mBEEF predicts that Hf$_3$Sn (Pm$\bar{3}$n) has a volume of 20.9 A^3/atom.
r2SCAN+SOC gives CoGeTa (P4/nmm) (-0.75% uniaxial strain along [001]) a volume of 13.9 A^3/atom.
MACE-MPA-0 (machine-learned potential) predicts that AuBrClINa$_4$ (P2/m) (+1.6% uniaxial strain along [001]) has a volume of 28.7 A^3/atom.
DFT (PBEsol) predicts that AsBaISr (R3m) has a volume of 37.5 A^3/atom.
DFT-LDA predicts that rhombohedral ZnIn2S4 (R3m) has a volume of 21.7 A^3/atom. Experiment gives it a volume of 22.65 Å³/atom (diffraction).
rVV10 gives AuCNO (Cmcm) a volume of 15.8 A^3/atom.
PET-MAD-S 1.6 (machine-learned potential) gives Ge$_4$SSe$_3$ (R$\bar{3}$m) a volume of 21.8 A^3/atom.
HSE06 hybrid DFT predicts that CuMnPtSc (F$\bar{4}$3m) has a volume of 16.3 A^3/atom.
r2SCAN meta-GGA predicts that zirconium monogermanide (Fm$\bar{3}$m) has a volume of 20.5 A^3/atom.
DFT (PBEsol) predicts that LaPdSb (F-43m) has a volume of 25.6 A^3/atom.
SevenNet-l3i5 (machine-learned potential) predicts that Ge$_2$Se$_5$Sn$_4$Te (P3m1) (-0.5% biaxial strain in the (11-20) plane) has a volume of 27.4 A^3/atom.
DFT (PBEsol) gives Mo$_2$Nb$_3$W$_2$ (R$\bar{3}$m) a volume of 16.2 A^3/atom.
r2SCAN+rVV10 predicts that AgAlCsF$_6$ (C2) has a volume of 18.1 A^3/atom. In the lab, AgAlCsF6 (Pnma) shows a volume of 15.37 Å³/atom (diffraction).
MACE-MPA-0 (machine-learned potential) gives La$_4$O$_4$Pb$_3$Si (I4mm) a volume of 23.1 A^3/atom.
PBEsol+D3 predicts that CuAu-ordered Ga2AsP (P-4m2) has a volume of 21.4 A^3/atom.
DFT (PBEsol) gives AlCoRuZr (F$\bar{4}$3m) a volume of 14.3 A^3/atom.